Calculated properties

[PBE] ZnCu2O3, sheet: average nearest-neighbor distance ⟨d_NN⟩ = 1.961 Å, distance between the outermost atomic planes = 0.396 Å, lattice constant a = 5.554 Å, b-axis lattice constant = 16.61 Å, avg. NN distance at the Cu site (4 neighbors) = 1.954 Å
[AM05] indium aluminum phosphide (In4AlP5) (No. 44), 2 GPa: hole effective mass (harmonic mean over directions) = 0.190 m_0
[r2SCAN+rVV10] tin oxide (SnO2), atomically thin sheet: ionization energy = 8.80 eV
[LDA] titanium tin rhenium selenide (Ti2Sn2ReSe10), atomically thin sheet: total magnetic moment per atom = 0.00 μB per atom
[GFN1-xTB (tight binding)] Ga7PAs5Sb (R3m): average volume per atom = 24.5 A^3/atom
[PBEsol] nickel oxide (NiO), atomically thin sheet: total magnetic moment per atom = 0.53 μB per atom
[r²SCAN] hcp Co (P63/mmc): density of states N(E) averaged over approximately E_F ± 0.2 eV = 0.759 states/eV per atom, average Fermi velocity = 3.728 10⁵ m/s, spin polarisation near the Fermi level = -68.19 %, largest atomic spin magnetic moment = 1.788 μ_B [expt.: ordered moment 1.71 μB (powder, for Co)]
[LDA] Ca2Si2AsP2Cl3 (No. 8): calculated band gap = 0.00 eV
[GFN1-xTB (tight binding)] alpha-Ti (No. 194), -1% (0001) biaxial strain: E_strain = 3.060 meV atom⁻¹, mean in-plane normal stress in the tension-positive convention = -2.771 GPa
[PBEsol] La4O4SSe (No. 10), +2.4% (001) biaxial strain (remark: doubtful): CBM effective mass = 0.89 m_0
[PBEsol] cadmium mercury zinc selenide (Cd3HgZnSe5) (No. 8): wavenumber of the lowest-lying optical phonon at the Brillouin zone centre (negative if imaginary) = 23.66 1/cm
[PBEsol] Zn6Se5Te (No. 156): D_calc = 5.441 g/cc, average nearest-neighbor distance ⟨d_NN⟩ = 2.454 Å, lattice constant a = 4.029 Å, lattice parameter c = 19.86 Å, avg. NN distance at the Zn site (4 neighbors) = 2.473 Å